Crystal & Symmetry & System & Method & Remark & Calculated minimum direct energy gap [eV] & experiment \\
\hline
2H epsilon-GaSe & - & - & r2SCAN+D3(BJ) & - & 1.260 & smallest direct gap 2.03 eV (ε, single crystal, 300 K, from excitonic lineshape fit to absorption edge, E perpendicular to c, optical absorption) \\
CuAlNCl & P3m1 & - & PBE+D3 & - & 2.039 & - \\
α-cristobalite SiO2 & P41212 & (001) surface, 8.9 Å film & HSEsol & - & 5.318 & bulk SiO2 (P42/mnm): optical gap 8.75 eV (single crystal, 290 K, optical absorption threshold) \\
(11-20) CdMgSSe surface & P3m1 & 12.5-Å-thick slab & PBE0@PBE & - & 3.442 & - \\
SnZrS4 & P2/m & 2D slab, 3L & LDA & doubtful: the gap is so narrow that the bands may be crossed or inverted & 0.735 & - \\
Zn2PI & R3m & (11-20) surface, 8.1 Å film & HSE06@PBE & - & 2.856 & - \\
(110) YScN2 surface & P4/mmm & 7.1-Å-thick slab & PBE & - & 0.171 & - \\
Sr2CaF6 & P-3m1 & (11-20) surface, 3.9 Å film & PBEsol & - & 6.122 & - \\